First-principles data

With HSE06 hybrid DFT, we obtain for AuPd [Pmmn, #59] (remark: doubtful: the average over energy may be far from the value at the Fermi level itself, and can even change the other way) a N(E) within ~0.2 eV of E_F of 0.302 states/eV per atom and an average Fermi velocity of 8.242 10⁵ m/s.

With vdW-DF-cx, we obtain for CuHf2Bi3 [P-4m2, #115] an elastic constant C33 of 152.3 GPa, an elastic constant C44 of 36.20 GPa, a Poisson's ratio (Voigt–Reuss–Hill average) of 0.323, a speed of sound (longitudinal, polycrystalline) of 3.362 km/s, a v_t (polycrystal) of 1.719 km/s and a Debye temperature derived from elastic moduli of 200.6 K.

Calculations on YCuSnSe2S [Cc] (+2.4% biaxial strain in the (100) plane) with DFT (PBEsol) yield an average volume per atom of 23.2 Å3/atom.

With RPA@r²SCAN, we obtain for Sc2ZrN3 [Immm, #71] a formation enthalpy of -2.03 eV per atom.

With vdW-DF3-opt2, we obtain for VSi [P213, #198] a N(E) within ~0.2 eV of E_F of 0.503 states/eV per atom.

Calculations on In4AlGaN6 [Pm, #6] (+2% uniaxial strain along [100]) with DD-r²SCANH yield a calculated lowest direct bandgap of 1.348 eV.

With r²SCAN+rVV10, we obtain for InAl3N3Sb [P3m1, #156] an average volume per atom of 14.9 Å3/atom.

Experimentally, GaTe (P63/mmc) has a smallest direct gap of 1.45 eV (film, optical transmission). Calculations on GaTe [R-3m] (+0.75% uniaxial strain along [11-20]) with r²SCAN+D3(BJ) yield a calculated lowest direct bandgap of 0.859 eV.

Calculations on Mg3ZnSe4 [Amm2, #38] (+1% biaxial strain in the (010) plane) with DFT (PBEsol) yield an ε_s of 7.8.

With DFT (PBEsol), we obtain for Pb2SnSSe2 [P-3m1] (+2% biaxial strain in the (10-10) plane, other dimensions held) a strain energy per atom of 8.348 meV atom⁻¹ and a mean biaxial stress (tension positive) of 2.362 GPa.

With DFT (PBEsol), we obtain for Zr3AlC [Pm-3m] a formation enthalpy of -0.58 eV per atom.

Calculations on Si3GeS4Se4 [P1, #1] with HSE06+D3(BJ) (remark: doubtful) yield a harmonic average of the effective mass of holes over crystal directions of 1.111 m0.

Calculations on Zr5Ta [P-62m, #189] (on the lattice of Ti5Ta) with PET-OMat-S (machine-learned potential) (remark: without LO-TO splitting) yield an ω_max(Γ) of 263 1/cm.

With SCAN, we obtain for Y2AlGaN4 [C2/m, #12] (remark: doubtful: it includes the strain energy of another functional's geometry) a formation enthalpy of -1.21 eV per atom.

With PET-OMat-S (machine-learned potential), we obtain for LiCd2GaS4 [I-42m] (+1.5% biaxial strain in the (001) plane) (remark: without LO-TO splitting) an ω_max(Γ) of 318 1/cm.

With DFT (PBEsol), we obtain for In2Al2N3Sb [C2, #5] an incompressibility of 111 GPa.

In the lab, unstrained MgSiO3 (enstatite, Pbca) shows a static permittivity of 8.23 (natural mineral). Calculations on MgSiO3 post-perovskite [Cmcm, #63] (-1% uniaxial strain along [010]) with r²SCAN+D4 yield an ε_s of 13.3.

With r2SCAN meta-GGA, we obtain for Cs2MgTiTe4 [I-42m, #121] a mass per unit volume of 4.477 g cm⁻³, a mean nearest-neighbour distance of 2.914 Å, a lattice parameter along the a axis of 9.305 Å, a lattice parameter c of 7.269 Å and a mean distance between the titanium site and the 4 closest atoms of 2.640 Å.

Calculations on NbWTiC3 [P3m1, #156] (on the lattice of NbWSiC3) with r²SCAN+rVV10 yield a N(E) within ~0.2 eV of E_F of 0.386 states/eV per atom.

Calculations on InGaO3 [Cmc21, #36] (+1.5% uniaxial strain along [100], other dimensions held) with rVV10 yield a strain energy per atom of 2.079 meV atom⁻¹ and a σ_uniaxial (tensile > 0) of 3.390 GPa.

Calculations on L1₂-ordered Pt3Ag (+1% uniaxial strain along [110]) with DFT (PBEsol) yield a lowest zone-centre optic mode frequency (negative when imaginary) of 121.1 1/cm.

Calculations on Fe6IrRh2Au3 [C2/m] with HSE06 hybrid DFT yield a net magnetization of 1.94 μB/atom.

Calculations on D03-ordered Fe3Al (+2% biaxial strain in the (001) plane) with DFT-LDA (remark: doubtful: the run may have ended in a false, metastable or unconverged electronic or spin state; without LO-TO splitting) yield an ω_max(Γ) of 388 1/cm.

With HSE06 hybrid DFT, we obtain for KNaAg2Se2 [P-3m1, #164] an average volume per atom of 25.1 Å3/atom.

With r²SCAN+D3(BJ), we obtain for KSrMg4 [F-43m, #216] (remark: doubtful) a N(E) within ~0.2 eV of E_F of 0.717 states/eV per atom.

Calculations on RbAuICl [Cm, #8] (on the lattice of KAuICl) with DFT (PBEsol) yield a calculated E_gap of 3.05 eV.

Calculations on ZrTiAgCu [P4mm, #99] with HSE06 hybrid DFT yield an average volume per atom of 17.2 Å3/atom.

With PET-OMAD-S (machine-learned potential), we obtain for Hf4GeC3 [Pm-3m, #221] a formation enthalpy of -0.54 eV per atom.

With HSE06 hybrid DFT, we obtain for ScHfCu4 [P4/mmm, #123] (on the lattice of ScHfAu4) a N(E) within ~0.2 eV of E_F of 0.362 states/eV per atom.

Calculations on Ga4Al2AsSb5 [P3m1] with HSE06 hybrid DFT yield an average volume per atom of 28.1 Å3/atom.

Measurements on unstrained SiC (8-layer polytype, P63mc) find a volume of 10.34 Å³/atom (diffraction). Calculations on 8H-SiC [P63mc, #186] (+1.5% uniaxial strain along [1-100]) with PET-OMAD-S (machine-learned potential) yield an average volume per atom of 10.5 Å3/atom.

Calculations on Ti2Cr3Mo [R-3m, #166] with MACE-MPA-0 (machine-learned potential) yield a v_t (polycrystal) of 2.799 km/s and a Debye temperature derived from elastic moduli of 386.6 K.